Computed values

With r²SCAN+rVV10, we obtain for Ga₉Sb₁₃(010) surface [Amm2] a specific surface energy of 0.2 J/m^2.

With G0W0@r²SCAN (with r²SCAN's spin-orbit coupling added), we obtain for CsIO₃ [I4cm] a calculated G0W0+SOC direct band gap of 5.45 eV and a lowest direct bandgap relative to the fundamental bandgap (one-shot GW with spin-orbit interaction) of 0.03 eV.

With r2SCAN, we obtain for majindeite (Mg₂Mo₃O₈) an average volume per atom of 11 Å3/atom. In the lab, it shows a volume of 10.93 Å³/atom (293 K, diffraction).

Calculations on CaP₄ [P2₁/c] with r2SCAN yield a density of 2.35 g/cm³, a formation energy with respect to competing phases of 12 meV/atom and a cohesion energy of 3.72 eV/atom.

Calculations on Be₂BO₂(BO₃) [Ima2] with r2SCAN yield a κL along a at room temperature (BTE, r2SCAN) of 9.84 W/(m K), a lattice thermal conductivity along the b axis at room temperature (BTE, r2SCAN) of 18.93 W/(m K), a c-axis lattice thermal conductivity at room temperature from the Boltzmann transport equation with r2SCAN of 28.47 W/(m K), a r2SCAN BTE mean free path Λ50 at 50% thermal conductivity accumulation at room temperature of 28.1 nm, a direction-averaged phonon thermal conductivity of the isotopically pure crystal at room temperature from the Boltzmann transport equation with r2SCAN of 19.35 W/(m K) and a four-phonon (4ph) share of scattering among the phonons responsible for heat transport at room temperature from the Peierls–Boltzmann equation in r2SCAN of 12.0 %.

With r2SCAN, we obtain for NbOsSn [F-43m] an average volume per atom of 20 Å3/atom.

Calculations on Ca₆PbN₂Se [Fm-3m] with HSE06 yield a net magnetic moment μ of 0.0 μB per atom.

With r2SCAN, we obtain for ZnSnO₂F₂ [Pmmm] a net magnetic moment μ of 0.0 μB per atom.

Calculations on Pd2HfS6 [P-3m1] with r²SCAN+rVV10, without spin-orbit coupling, over all directions yield an average electron effective mass of 0.64 m₀.

With a learned potential, harmonic, on a structure that the potential relaxed and DFT didn't, we obtain for LiMgBN₂ [I-4m2] a lowest Γ-point optical phonon frequency from a machine-learned potential (negative if imaginary) of 262 cm⁻¹, an ω_max(Γ) (MLIP, no LO-TO splitting) of 1717 cm⁻¹, a lowest cell-doubling zone-boundary phonon frequency (MLIP, imaginary modes shown as negative) of 67 cm⁻¹, a largest imaginary phonon frequency from a machine-learning potential (given as negative, 0 if none) of 0 cm⁻¹, a MLIP maximum phonon frequency of 1902 cm⁻¹ and a ⟨ωph⟩ (ML potential) of 539 cm⁻¹.

Calculations on LiCaMgPTe [P3m1] with r2SCAN yield a density of 3.23 g/cm³, a formation energy with respect to competing phases of 46 meV/atom and a cohesion energy of 3.48 eV/atom.

Calculations on YNi₂Cu₂Zn [Cmmm] with r2SCAN yield a net magnetic moment μ of 0.0 μB per atom.

With r²SCAN+rVV10, we obtain for W₂TeSeS₂ [Cm] a calculated minimum vertical gap between the valence and conduction bands of 1.45 eV.

Calculations on CoPd₂Cu [P-6m2] with r2SCAN yield a net magnetic moment μ of 0.6 μB per atom.

Calculations on Pt₄SnGe₃Te₄ [R3] with r²SCAN+rVV10 yield a compression modulus of 122 GPa.

Calculations on Ta₁₀Ga₅GeC₂(012) surface [Pmma] with r2SCAN yield a specific surface energy of 2.5 J/m^2.

With r2SCAN, we obtain for the (211) surface of W2B [I4/mcm] a specific surface energy of 3.3 J/m^2.

Calculations on NbBO4 [I41/amd] with r2SCAN yield a calculated minimum vertical gap between the valence and conduction bands of 3.13 eV.

With PBEsol, we obtain for LaCuC2 [Amm2] a net magnetic moment μ of 0.0 μB per atom.

With r²SCAN, without spin-orbit coupling, over all directions, we obtain for Ag₂ZnSiO₄ [C222₁] an average electron effective mass of 0.39 m₀.

Calculations on Ba3Ti2O7 [Fmm2] with r2SCAN yield a net magnetic moment μ of 0.0 μB per atom.

With r²SCAN with spin-orbit coupling, by independent particles and with the shift to HSE06's gap, where absorption reaches 1 per μm, we obtain for ScAlTeO6 [P42nm] (gap: HSE06, wavelength: 589, thickness: 500) (remark: 0.68 eV above the gap) a threshold energy hν for an absorption coefficient of 1 per μm including the spin-orbit interaction of 4.97 eV.

With HSE06, we obtain for Fe₂O₃ [C2/m] a calculated minimum vertical gap between the valence and conduction bands of 3.20 eV, a density of 4.81 g/cm³ and a formation energy with respect to competing phases of 29 meV/atom. As measured, Fe2O3 (corundum, R-3c) has a smallest direct gap of 2.58 eV (photoelectrochemical spectral response). As measured, Fe2O3 (haematite (α), R-3c) has a density of 5.3 g/cm³.

Calculations on LiBe₁₁NbO₁₃ [P3m1] with TASK yield a calculated TASK band gap indirectness (E_dir − Eg) of 0.60 eV.

With r²SCAN+rVV10, we obtain for B1 LaP a density of 5.09 g/cm³, a formation energy with respect to competing phases of -237 meV/atom and a cohesion energy of 5.71 eV/atom. When it is measured, the density is 5.22 g/cm³ and the cohesive energy is 1050 kJ/mol (heats of formation).

Calculations on Tl₂SnTeS₂(021) surface [Cmcm] with r²SCAN+rVV10 yield a specific surface energy of 0.3 J/m^2.

With r2SCAN, we obtain for Cu₂CoAlO₄(01-12) surface [P-3m1] (ISPIN = 1) a specific surface energy of 1.8 J/m^2.

Calculations on SrNdGaO₄ [Cmcm] with r2SCAN yield an average volume per atom of 13 Å3/atom.

With r²SCAN+rVV10, we obtain for Hg₄SiSe₆(001) surface [C222] an IP of 5.7 eV.

Calculations on RuGaAl [Fdd2] with r2SCAN yield an E_f of -0.6 eV/atom.

Calculations on ScS2 [R3m] with rev-vdW-DF2 yield a largest local moment of 0.23 μ_B, a μ0M of 0.00 T and an energy by which FM order is favored over the best competing order of -10 meV per magnetic atom.

Calculations on SnTaS₂ [P6₃/mmc] with PBEsol yield a compression modulus of 83 GPa.